Calculated properties

compound	space group	case	theory	remark	result	experimental value
monoclinic Fe5Ni2	C2/m, no. 12	-	DFT-PBEsol	-	near-Fermi-level density of states (DOS, window half-width ≈ 0.2 eV) 1.052 states/eV per atom; spin polarisation near the Fermi level -18.10 %; max. atomic spin moment m_s 2.371 μB	-
SnSi3	R3m	neutral Si vacancy (next to 3 Si and 1 Sn), 28-atom cell	DFT-PBEsol	-	average outward displacement of the defect's nearest neighbors -0.456 Å; greatest distance moved by any host atom 2.056 Å	-
Pd	Fm-3m	(110) surface, 4.1 Å film	DFT (LDA)	-	electron work function 5.1 eV	work function = 5.2 eV ((110) face)
triclinic Mg4Sn2SiGeN8	P1, no. 1	-	SevenNet-0 (machine-learned potential)	-	bulk elastic modulus 137 GPa	-
tetragonal Sc3InN4	I4/mmm, no. 139	-	DFT-r2SCAN	-	calculated widest band gap in the vicinity of the Fermi level 0.957 eV; calculated highest occupied to lowest unoccupied eigenvalue gap 0.957 eV	-
wurtzite AlAs (10-10)	P63mc, no. 186	film thickness 6.9 Å	DFT-PBEsol	-	electron affinity χ 3.9 eV	AlAs (zincblende, F-43m): electron affinity = 3.5 eV (298 K)
FeGa3	P42/mnm	-	SCAN	doubtful: it includes the strain energy of another functional's geometry	ΔH_f -0.2 eV per atom	formation enthalpy = -99.2 kJ/mol (powder, 298 K, direct synthesis calorimetry)
PbTe	-	slab model of the (001) surface, approximately 10 Å thick	DFT (LDA)	-	calculated energy band gap 0.7 eV	-
rhombohedral PbSnSTe (11-20)	R3m, no. 160	film thickness 4.4 Å	PET-OMAD-S (machine-learned potential)	-	surface energy 0.2 J/m2	-
rhombohedral BiAsSe2Te	R3m, no. 160	two-dimensional structure, number of layers: 2	r2SCAN+D3(BJ)	doubtful	electron affinity χ 4.9 eV	-
monoclinic Si2GeC (010)	Cm, no. 8	film thickness 8.6 Å	DFT-PBEsol	-	near-Fermi-level density of states (DOS, window half-width ≈ 0.2 eV) 0.149 states/eV per atom	-
triclinic In8N2SbPAs4	P1, no. 1	-	DFT-PBE	doubtful: it includes the strain energy of another functional's geometry	ΔH_f 0.0 eV per atom	-